Computed values

LiAgCu (P3m1) by LDA → atomic volume 13.5 A^3/atom
Ca<sub>2</sub>SSe (P4/mmm) by MS2 → atomic volume 24.4 A^3/atom
SnZnTe2 (R3m) by rev-vdW-DF2 → atomic volume 33.1 A^3/atom
SiGe (Imm2), -1.6% biaxial strain in the (001) plane by r2SCAN → atomic volume 22.0 A^3/atom
CaBi<sub>2</sub>ZrO<sub>6</sub> (R3), at 6 GPa by r²SCAN+D3(BJ) → atomic volume 13.9 A^3/atom
K<sub>2</sub>N<sub>2</sub>F (C2/m) by r2SCAN → atomic volume 18.3 A^3/atom
BaSr<sub>3</sub>Pt<sub>4</sub>Ni<sub>4</sub> (Pmm2) by vdW-DF2 → atomic volume 21.0 A^3/atom
HfPtGe (P6<sub>3</sub>mc) by r2SCAN → atomic volume 17.7 A^3/atom
RbTlHfF<sub>6</sub> (P312) by LDA → atomic volume 19.1 A^3/atom
Ga<sub>2</sub>GeTe (I-42d) by PBEsol → atomic volume 26.3 A^3/atom
PbCd<sub>2</sub>STe<sub>2</sub> (P3m1) by HSE06 → atomic volume 34.7 A^3/atom
Pd (R-3m) by r2SCAN → atomic volume 15.0 A^3/atom; vs experiment: Pd (Fm-3m): volume = 14.71 Å³/atom (diffraction)
CuGaSe<sub>2</sub> (P4<sub>2</sub>/m) by LDA → atomic volume 24.1 A^3/atom; vs experiment: CuGaSe2 (I-42d): volume = 21.76 Å³/atom (293 K, diffraction)
Zr<sub>2</sub>CSi (P6<sub>3</sub>/mmc) by PET-OMAD-S (machine-learned potential) → atomic volume 15.8 A^3/atom
AgTi2ZrN (P4/mmm), [110] axis strained uniaxially by +2% by HSE06 → atomic volume 15.4 A^3/atom
Ca<sub>2</sub>Cd<sub>3</sub>ZnO<sub>6</sub> (C2) by r2SCAN → atomic volume 19.4 A^3/atom